Calculated properties

| compound | symmetry | functional | computed VBM–CBM gap [eV] | lab value |
|---|---|---|---|---|
| Ba3Zr2S7 | C2/m | DFT-HSE06 | 1.79 | Ba3Zr2S7 (P42/mnm): band gap 1.28 eV (single crystal, 295 K, photoluminescence peak) |
| CaAs | P-62m | r2SCANh | 0.54 | - |
| Cs₈Sn₇PoI₈O₄₈ | P312 | r2SCANh | 3.02 | - |
| MgPtTeO₆ | P-31c | DFT-HSE06 | 4.00 | - |
| Pb₁₅RhS₃₂ | I4 | DFT-HSE06 | 0.00 | - |
| LaPdSe | P4/nmm | DFT-HSE06 | 0.00 | - |
| BiAlO₄ | P-42₁m | DFT-r2SCAN | 0.28 | - |
| 2H-WSeS | - | G0W0 with spin-orbit coupling | 1.39 | WSeS (P3m1): optical gap 1.84 eV (film, 1 layer, photoluminescence band centre) |
| RbZr₂N₃ | I4/mmm | DFT-HSE06 | 2.08 | - |
| Zn₃BeSe₄ | I-42m | DFT-HSE06 | 3.04 | - |
| Na₂USiO₆ | P4₂/m | DFT-HSE06 | 4.18 | - |
| ordered Ga₀.₇₅Al₀.₂₅N | P-43m | DFT-HSE06 | 3.63 | Ga0.75Al0.25N (alloy, P63mc): band gap 3.95 eV (film, 106 nm, 300 K, spectroscopic ellipsometry) |
| NaLi₁₀Ca₄NbSi₄S₂₀ | I-42m | r2SCAN+rVV10 | 1.99 | - |
| NiAs-type NiTe | - | DFT-r2SCAN | 0.00 | - |
| IrAl | P213 | DFT-HSE06 | 0.27 | - |
| ScInS₂ | R-3m | DFT-HSE06 | 0.83 | - |
| MnB₃₁N₃₂ | P-43m | DFT-HSE06 | 1.60 | - |
| Na₂MnPt₃ | R-3m | DFT-r2SCAN | 0.00 | - |
| Ba₂(O₂)(OH)₂ | C2/m | DD-r2SCANH with spin-orbit coupling | 6.68 | - |
| SrAu2S2 | I41/amd | DFT-HSE06 | 2.42 | - |
| rock-salt SrS | - | DFT-HSE06 | 3.44 | band gap 4.3 eV (rock salt, indirect) |
| Sr₄NiGe₃Te₄O₂₄ | P312 | DFT-HSE06 | 3.76 | - |
| PbCu2O4 | I41/a | r2SCAN+U+rVV10 | 0.18 | - |
| VO₂F | P2₁2₁2₁ | DFT-HSE06 | 3.17 | - |